First-principles data

MACE-MPA-0 (machine-learned potential) gives AlY₃N₄ (R3̄m) (remark: without LO-TO splitting) an ω_max(Γ) of 579 cm^-1.
As measured, unstrained NbGaO4 (C2) has a volume of 12.59 Å³/atom (diffraction). PET-OMat-S (machine-learned potential) predicts that NbGaO₄ (C2/m) (+0.75% (010) biaxial strain) has a cell volume per atom of 13.2 Å3/atom.
vdW-DF-C09 predicts that wurtzite SiGe (P6₃mc) (ε_[112̄0] = -4.5%, uniaxial) has a cell volume per atom of 21.2 Å3/atom.
LDA gives Al₂GaInN₄ (P6̄m2) an effective mass of electrons of 0.18 m_0.
GGA-PBE gives MnVN (I4̄m2) (remark: doubtful) a heat of formation of -0.58 eV/atom.
GGA-PBE predicts that La₄N₃F₃ (P2/m) (-4.5% (001) biaxial strain, out-of-plane dimension fixed) has a calculated band-gap energy of 0.84 eV.
r²SCAN predicts that MgMn7Cr4O16 (C2) has a net magnetic moment μ of 0.18 μB per atom.
SCAN predicts that InCo (Pm-3m) has a net magnetic moment μ of 0.42 μB per atom.
r²SCAN gives TiCSi2O8 (C2) a heat of formation of -2.47 eV/atom.
GGA-PBE gives Nb₂FeNaO₆ (P4/mmm) (at a pressure of 5 GPa) a density of electronic states g(E) within roughly 0.2 eV on either side of the Fermi level of 0.580 states/eV per atom, a spin polarisation of the electronic states near the Fermi level of -73.73 % and a largest local spin magnetic moment μ_spin of 3.244 μB.
PBE+D4 predicts that Ag6GaSb (Pmm2) (-0.75% uniaxial strain along [100]) has a density of electronic states g(E) within roughly 0.2 eV on either side of the Fermi level of 0.291 states/eV per atom.
In the lab, NiF2 (P42/mnm) shows a Debye temperature of 459 K (single crystal, from elastic constants). GGA-PBEsol predicts that rutile-type NiF₂ has a θD from elastic constants of 438.6 K.
PBE+D3(BJ) predicts that Sn₂TiS₆ (P3̄m1) (+1.6% (0001) biaxial strain) has a mh* (harmonic average over directions) of 0.855 m_0, a strain energy of 4.915 meV atom⁻¹ and an average in-plane stress (tensile positive) of 2.359 GPa.
BLYP gives CoZnO2 (Cm) (-3% biaxial strain in the (001) plane) a density of electronic states g(E) within roughly 0.4 eV on either side of the Fermi level of 0.377 states/eV per atom, a spin polarisation of the electronic states near the Fermi level of -94.58 %, a largest local spin magnetic moment μ_spin of 2.561 μB, a strain energy of 9.936 meV atom⁻¹ and an average in-plane stress (tensile positive) of -4.440 GPa.
MACE-MPA-0+D3(BJ) (machine-learned potential) gives Pb₃ZnO₄ (P4mm) a G_Hill of 16.42 GPa, a Young's modulus (Voigt–Reuss–Hill average) of 42.78 GPa, an elastic tensor component C11 of 90.33 GPa, an elastic tensor component C12 of 79.50 GPa, an elastic tensor component C13 of 16.31 GPa and an elastic tensor component C33 of 25.42 GPa.
PET-OMAD-S (machine-learned potential) predicts that Al₅GaSb₆ (Pm) ([010], [100] shear strain component = +3.38%) has a strain energy of 3.189 meV atom⁻¹ and a shearing stress (τ) of 1.046 GPa.